DFT results

Task: estimate the LDA result for ScInN2 (space group P4/nmm) (2 + 2 superlattice).
Answer: volume 11.5 Å³ per atom

Task: estimate the GW (G0W0@PBE) result for alpha-quartz SiO₂.
Answer: calculated band gap 8.83 eV
Measurements on SiO2 (P3121) find a band gap of 8.9 eV (α-quartz).

Q: What does r²SCAN give for ZrTaGe2 (space group P4/mmm)?
A: The volume is 19.0 Å³ per atom.

Q: What does r²SCAN give for AlB2-type ZrB₂ (space group P6/mmm) (+1% biaxial strain in the (10-10) plane, other dimensions held)?
A: The resistivity ρ at 300 K is 5.6 μΩ cm.
In the lab, unstrained ZrB2 (hexagonal, P6/mmm) shows a resistivity of 9.2 μΩ cm.

Q: What does revPBE+D3(BJ) give for rutile GeO2 (space group P42/mnm) (started as Pnnm)?
A: The calculated direct band gap is 1.355 eV.
When it is measured, the optical gap is 5.35 eV (rutile, direct-allowed transition).

Q: What does PBEsol give for Ba₄SO₃ (space group Pm3̄m) (remark: doubtful: the cell and its end members may not have kept one structure)?
A: The mixing energy relative to BaS and BaO in the Fm3̄m structure is 193.1 meV per atom.

Task: estimate the optB88-vdW result for ordered Ge₀.₅Si₀.₅C (space group R3m) (+2% biaxial strain in the (0001) plane).
Answer: strain energy per atom 13.08 meV per atom and average in-plane stress (σ_xx + σ_yy)/2 (tensile > 0) 8.428 GPa

Task: estimate the r²SCAN result for BeCu₂S₂ (space group I4/mmm).
Answer: DOS within ~0.2 eV of E_F 0.242 states/eV per atom

Task: estimate the vdW-DF2 result for NaNGeO (space group R3m).
Answer: volume 18.9 Å³ per atom

Q: What does PBE give for CaAl₂Ga₂ (space group P3̄m1)?
A: The DOS within ~0.2 eV of E_F is 0.462 states/eV per atom.

Q: What does PET-OMAD-S (machine-learned potential) give for hcp Ti (at 15 GPa)?
A: The isotropic shear modulus μ (Hill approximation) is 26.53 GPa, the Young's modulus (Voigt–Reuss–Hill average) is 75.32 GPa, the elastic stiffness constant C11 is 185.8 GPa, the elastic stiffness constant C12 is 162.2 GPa, the elastic stiffness constant C13 is 111.4 GPa and the elastic stiffness constant C33 is 260.6 GPa.
Measurements on Ti (P63/mmc) at ambient pressure find a shear modulus of 44.8 GPa (99.0% Ti) and a C11 of 162.4 GPa (single crystal). Measurements on Ti (alpha, P63/mmc) at ambient pressure find a Young's modulus of 105 GPa (polycrystal). Measurements on Ti (hcp alpha, P63/mmc) at ambient pressure find a C12 of 92 GPa (single crystal, ultrasonic). Measurements on Ti (α (hcp), P63/mmc) at ambient pressure find a C33 of 181 GPa (single crystal, 298 K). Measurements on Ti (α, hexagonal close-packed, P63/mmc) at ambient pressure find a C13 of 69 GPa (single crystal, 298 K, adiabatic).

Task: estimate the r²SCAN result for NaCl-type YS (+1.6% biaxial strain in the (001) plane).
Answer: DOS within ~0.2 eV of E_F 0.451 states/eV per atom, average Fermi velocity 8.773 10⁵ m/s, directionally averaged bare plasma frequency 6.724 eV, intraband plasma energy for polarisation parallel to the basal plane 6.655 eV, Drude ħω_p (c-axis component) 6.859 eV and product of resistivity and electron mean free path, averaged over directions 10.16 10⁻¹⁶ Ω m²

Q: What does PET-OMAD-S (machine-learned potential) give for ε-TiH2 (space group I4/mmm)?
A: The volume is 7.0 Å³ per atom.
In experiments on it, the volume is 7.25 Å³/atom (diffraction).

Q: What does PBE give for TiTaC (space group P3m1)?
A: The volume is 13.5 Å³ per atom.

Task: estimate the SevenNet-0 (machine-learned potential) result for CuTaW₂ (space group P4mm).
Answer: volume 15.5 Å³ per atom

Q: What does LDA give for Ta₂MoN₃ (space group P6̄m2) (remark: doubtful: it includes the strain energy of another functional's geometry)?
A: The enthalpy of formation is -1.25 eV per atom.

Q: What does PBEsol give for YRh3Ga (space group Pm-3m)?
A: The Voigt-Reuss-Hill Poisson ratio ν_VRH is 0.390.

Task: estimate the MACE-MPA-0 (machine-learned potential) result for β-brass (CuZn) (space group Pm3̄m) (-2% biaxial strain in the (111) plane).
Answer: volume 12.6 Å³ per atom
When unstrained CuZn (Pm-3m) is measured, the volume is 12.77 Å³/atom (diffraction).

Task: estimate the PBEsol result for AlBPSb (space group P3m1) (+1.6% uniaxial strain along [0001]).
Answer: bulk modulus B 86 GPa

Task: estimate the LDA result for ScPt₂ (space group Fd3̄m) (remark: without LO-TO splitting).
Answer: top zone-centre optical mode 280 cm⁻¹

Task: estimate the PBEsol result for L21 HfNi₂Sn.
Answer: elastic stiffness constant C44 83.23 GPa, Voigt-Reuss-Hill Poisson ratio ν_VRH 0.355, aggregate compressional wave velocity V_P 4.607 km/s, speed of sound (shear waves, polycrystal) 2.183 km/s and Θ_D (elastic) 297.6 K
When HfNi2Sn (Fm-3m) is measured, the Debye temperature is 280 K (Heusler).

Task: estimate the PBEsol result for Hf2Pd (space group I4/mmm) (+0.5% biaxial strain in the (001) plane).
Answer: resistivity ρ at 300 K 15.3 μΩ cm

Q: What does r²SCAN give for alpha-Ta?
A: The resistivity ρ at 300 K is 14.3 μΩ cm.
Experimentally, it has a resistivity of 12.5 μΩ cm.

Task: estimate the PET-OMAD-S (machine-learned potential) result for BaHgO2 (space group R-3m) (remark: without LO-TO splitting).
Answer: top zone-centre optical mode 635 cm⁻¹